{"compound": "C20H15BrN2OS", "space_group": "P-1", "method": "r2SCAN+SOC", "r2SCAN gap with the coupling [eV]": 2.70}
{"compound": "Rb2OSeCl4", "space_group": "Cmcm", "method": "r2SCAN+SOC", "r2SCAN gap with the coupling [eV]": 3.26}
{"compound": "OsY4Br4", "space_group": "C2/c", "method": "r2SCAN+SOC", "r2SCAN gap with the coupling [eV]": 0.80}
{"compound": "Sb2Se2S", "space_group": "R-3m", "method": "r2SCAN+SOC", "r2SCAN gap with the coupling [eV]": 0.00, "measured": "Sb2Se2S (alloy, Pnma): band gap = 1.25 eV (nanostructure, optical absorption)"}